First-principles data

| Crystal | Symmetry | Case | Functional | Theoretical band gap [eV] | experiment |
|---|---|---|---|---|---|
| TiSnS4 | P-3m1 | - | SOGGA11-X | 2.85 | - |
| RuRh3 | I4/mmm | - | DFT-HSE06 | 0.00 | - |
| Ga3PNSb | Cm | - | mBEEF | 0.00 | - |
| SrGe4O9 | C2 | - | DFT (LDA) | 3.05 | - |
| SiSn | P-6m2 | +1.6% biaxial strain in the (0001) plane | DFT-HSE06 | 0.43 | - |
| LaH2Br | R-3m | at 3 GPa | rVV10 | 2.37 | - |
| wurtzite MgSe | P63mc | +2.4% biaxial strain in the (10-10) plane, other dimensions held | WC | 2.33 | unstrained MgSe (zincblende, F-43m): band gap 4.0 eV |
| TiZn2Si | P4/mmm | -2% isotropic strain within the (001) plane | DFT-r2SCAN | 0.00 | - |
| Lu2Hf2O7 | C2/m | - | DFT-PBEsol | 4.03 | - |
| SrZn2P2 | P-3m1 | - | GLLB-SC | 1.50 | band gap 1.7 eV (powder, diffuse reflectance) |
| InBi | P4/nmm | +2.4% biaxial strain in the (001) plane | r2SCAN-L | 0.00 | - |
| MoAlSi | Fdd2 | - | DFT-PBEsol | 0.00 | - |